Simulation summary

ZrVC₂ (R3̄m)
functional: r2SCAN+SOC
density of states within about 0.2 eV of the Fermi level: 0.435 states/eV per atom
mean Fermi velocity: 4.122 10⁵ m/s

Pt₆GeAl (P4/mmm), external pressure of 1.5 GPa
functional: DFT (PBEsol)
density of states within about 0.2 eV of the Fermi level: 0.463 states/eV per atom

ordered In₀.₂₅Ga₀.₅Al₀.₂₅Sb (Cm)
functional: PET-MAD-S 1.6 (machine-learned potential)
shear modulus (Hill average): 26.50 GPa
Young's modulus (Hill average): 66.94 GPa

tetragonal CrB (I41/amd), -1.5% uniaxial strain along [100]
functional: DFT (PBEsol)
remark: doubtful
uniaxial stress, positive in tension: -8.059 GPa

ordered TiGa₀.₅Al₀.₅ (P4/mmm), under uniaxial strain of +1.5% in the [110] direction
functional: DFT-LDA
calculated band gap: 0.00 eV

K2TaNbO6 (R3m), +1.5% biaxial strain in the (0001) plane
functional: DFT (r2SCAN)
remark: doubtful
hole mass (harmonic mean over directions): 1.648 m_e

rocksalt lithium bromide (Fm3̄m), shear strain of +3.6% between the [001] and [110] directions
functional: HSE06@PBE
calculated band gap: 5.90 eV
observed: unstrained LiBr (Fm-3m): band gap = 7.6 eV

AcN (actinium nitride) (P6₃mc), (0001) in-plane biaxial strain of +0.75%
functional: TPSS
energy relative to the unstrained cell: 0.588 meV/atom
mean in-plane stress, positive in tension: 0.474 GPa

AlN (aluminum nitride) (Fm3̄m)
functional: DFT (PBE)
bulk modulus: 253 GPa
observed: bulk modulus = 221 GPa (rock-salt, high-pressure phase, zero-pressure value, energy-dispersive XRD)

SnTi₂S₆ (P3̄m1)
functional: PBE+D3(BJ)
density: 3.805 g/cm³
mean distance to the nearest neighbour: 2.469 Å
lattice constant a: 3.481 Å
lattice constant c: 16.92 Å
mean distance from the Ti site to its 6 nearest neighbours: 2.437 Å

K2SiF6 (Fm-3m), +1% biaxial strain in the (111) plane, other dimensions held
functional: HSE06@PBE
calculated band gap: 10.33 eV
observed: unstrained K2SiF6 (Fm-3m): optical gap = 9.6 eV (powder, 7.3 K, exciton peak in synchrotron VUV luminescence excitation spectrum)

ordered Ge₀.₅SiSn₀.₅C (Cm), (100)-plane biaxial strain: +1.5%, cell clamped out of plane
functional: DFT (PBE)
calculated band gap: 0.00 eV

Nb₄AlN₅ (C2/m), (100) in-plane biaxial strain of -3%
functional: DFT (r2SCAN)
volume: 10.1 Å³ per atom

ZnGa₂Te₄ (zinc gallium telluride) (Fmm2)
functional: r2SCAN+D3(BJ)
remark: doubtful: it includes the strain energy of another functional's geometry
energy relative to the I-4 order: 7.566 meV/atom

ordered Sn₀.₂₅Si₀.₂₅Ge₀.₅ (P4̄m2)
functional: PBE0
calculated smallest direct gap: 1.098 eV

In₅AlAs₆ (Cm)
functional: DFT (PBEsol)
remark: doubtful: it includes the strain energy of another functional's geometry
energy of formation: -0.22 eV per atom